{"compound": "tetragonal Pt3NiAl4", "space_group": "P4/mmm, no. 123", "method": "DFT (PBEsol)", "volume [Å³/atom]": 14}
{"compound": "NbMnNiGa", "space_group": "F-43m", "method": "DFT-LDA", "volume [Å³/atom]": 13}
{"compound": "monoclinic Sr2O5I", "space_group": "C2, no. 5", "method": "MACE-MPA-0 (machine-learned potential)", "volume [Å³/atom]": 19}
{"compound": "triclinic Al7P4Sb2As", "space_group": "P1, no. 1", "method": "DFT (PBEsol)", "volume [Å³/atom]": 23}
{"compound": "orthorhombic Ti3V2Al", "space_group": "Cmmm, no. 65", "method": "HSE06 hybrid DFT", "remark": "doubtful: it relaxed to a cell whose proportions differ from the given one's by over 8%", "volume [Å³/atom]": 15}
{"compound": "tetragonal Cd2HgSTe2", "space_group": "I-4m2, no. 119", "method": "r2SCAN meta-GGA", "volume [Å³/atom]": 32}
{"compound": "monoclinic CaThI6", "space_group": "C2/m, no. 12", "method": "r²SCAN+D3(BJ)", "volume [Å³/atom]": 45}
{"compound": "monoclinic Sb4STe5", "space_group": "C2/m, no. 12", "method": "PET-MAD-S 1.6+D3(BJ) (machine-learned potential)", "volume [Å³/atom]": 32}
{"compound": "monoclinic FePtNi3", "space_group": "Cm, no. 8", "method": "EAM (force field)", "volume [Å³/atom]": 12}
{"compound": "tetragonal CaY2O2", "space_group": "I4/mmm, no. 139", "method": "r2SCAN meta-GGA", "volume [Å³/atom]": 26}
{"compound": "tetragonal MgIn2Ga", "space_group": "I-4m2, no. 119", "method": "SevenNet-l3i5 (machine-learned potential)", "volume [Å³/atom]": 23}
{"compound": "tetragonal CsRbOsO4", "space_group": "I-4, no. 82", "method": "MACE-MPA-0 (machine-learned potential)", "volume [Å³/atom]": 28}
{"compound": "tetragonal Ir10NiPd", "space_group": "I4/mmm, no. 139", "method": "PET-OMat-S (machine-learned potential)", "volume [Å³/atom]": 14}
{"compound": "cubic Sc6Al2O", "space_group": "Fm-3m, no. 225", "method": "HSE06 hybrid DFT", "volume [Å³/atom]": 19}
{"compound": "monoclinic HfTiNbTe6", "space_group": "Cm, no. 8", "method": "BEEF-vdW", "volume [Å³/atom]": 30}
{"compound": "trigonal Ti6AlPb", "space_group": "P-3m1, no. 164", "method": "r2SCAN meta-GGA", "volume [Å³/atom]": 18}
{"compound": "monoclinic LiSeAsS", "space_group": "Cm, no. 8", "method": "DFT (PBEsol)", "volume [Å³/atom]": 20}
{"compound": "trigonal Mg2GeO4", "space_group": "P-3m1, no. 164", "method": "r²SCAN+D3(BJ)", "volume [Å³/atom]": 11, "experiment": "Mg2GeO4 (Fd-3m): volume = 10.01 Å³/atom (diffraction)"}
{"compound": "monoclinic CdGeBr4", "space_group": "C2/m, no. 12", "method": "rev-vdW-DF2", "volume [Å³/atom]": 29}
{"compound": "monoclinic Ca2Au2MgZn3Ga2", "space_group": "C2, no. 5", "method": "DFT (PBEsol)", "volume [Å³/atom]": 19}
{"compound": "tetragonal Ta4WMo", "space_group": "P4/mmm, no. 123", "method": "r²SCAN+SOC", "volume [Å³/atom]": 17}
{"compound": "Sr2MgS3", "space_group": "P-3m1", "method": "PET-OMat-S (machine-learned potential)", "volume [Å³/atom]": 24}
{"compound": "CdZn5Se4Te2", "space_group": "P31m", "method": "SevenNet-l3i5 (machine-learned potential)", "volume [Å³/atom]": 27}
{"compound": "tetragonal V4SiSb2", "space_group": "I4/mcm, no. 140", "method": "DFT (PBEsol)", "volume [Å³/atom]": 16}
{"compound": "hexagonal ZrNbW2N4", "space_group": "P-6m2, no. 187", "method": "MACE-MPA-0 (machine-learned potential)", "remark": "doubtful: it relaxed to a cell whose proportions differ from the given one's by over 8%", "volume [Å³/atom]": 11}
{"compound": "tetragonal ZnGa2Po4", "space_group": "I-42m, no. 121", "method": "r2SCAN meta-GGA", "volume [Å³/atom]": 33}
{"compound": "tetragonal Ti2Rh2AsP", "space_group": "P-4m2, no. 115", "method": "r2SCAN meta-GGA", "volume [Å³/atom]": 16}
{"compound": "CoNi4", "space_group": "R-3m", "method": "MEAM (force field)", "volume [Å³/atom]": 11}
{"compound": "orthorhombic Ta2Ru5As", "space_group": "Pbam, no. 55", "method": "DFT (PBEsol)", "volume [Å³/atom]": 14}
{"compound": "WMo2S3Te3", "space_group": "Cm", "method": "rVV10", "volume [Å³/atom]": 22}
{"compound": "monoclinic Ni2BiSbAsP", "space_group": "P21, no. 4", "method": "PET-OMat-S (machine-learned potential)", "volume [Å³/atom]": 18}
{"compound": "monoclinic Ag2AlGaS4", "space_group": "C2/m, no. 12", "method": "DFT (PBEsol)", "volume [Å³/atom]": 20}